First-principles data

As measured, ZnTe (F-43m) has a volume of 28.22 Å³/atom (diffraction). ZnTe (zinc telluride) was studied in LAK, where its volume equals 30.0 Å³/atom. Within PBEsol, hexagonal VGa2 in P6/mmm, #191 is found to have a volume of 14.1 Å³/atom. trigonal CdHgS2 in P3m1, #156 (pressurized to 6 GPa) was studied in LDA, where its volume equals 22.7 Å³/atom. Measurements on CuInO2 (R-3m) find a volume of 13.60 Å³/atom (diffraction). Within LDA, 3R-copper indium oxide is found to have a volume of 13.2 Å³/atom. Within PET-OMAD-S (machine-learned potential), tetragonal InBN2 in P-4m2, #115 is found to have a volume of 9.9 Å³/atom. Within r²SCAN, tetragonal Ta2RuPt in I4/mmm, #139 is found to have a volume of 15.9 Å³/atom. When CdTe (F-43m) is measured, the volume is 34.01 Å³/atom (diffraction). hexagonal cadmium telluride was studied in LDA, where its volume equals 32.6 Å³/atom. Experimentally, Rb2O (Fm-3m) has a volume of 25.52 Å³/atom (diffraction). antifluorite rubidium oxide was studied in PBE, where its volume equals 27.1 Å³/atom. Measurements on unstrained SiC (P63mc) find a volume of 10.34 Å³/atom (diffraction). Within GFN1-xTB (tight binding), wurtzite silicon carbide ((11-20)-plane biaxial strain: +0.8%) is found to have a volume of 11.5 Å³/atom. Experiment gives SiO2 (P3121) a volume of 12.55 Å³/atom (diffraction). quartz (silica) in P3_121, #152 was studied in non-SCC DFTB (tight binding), where its volume equals 12.3 Å³/atom. Experiment gives unstrained BP (F-43m) a volume of 11.68 Å³/atom (diffraction). zincblende boron phosphide (uniaxial strain ∥ [111]: -0.75%) was studied in MACE-MPA-0 (machine-learned potential), where its volume equals 11.5 Å³/atom. Experimentally, GaAs (F-43m) has a volume of 22.59 Å³/atom (diffraction). Within r²SCAN, GaAs (gallium arsenide) is found to have a volume of 22.8 Å³/atom.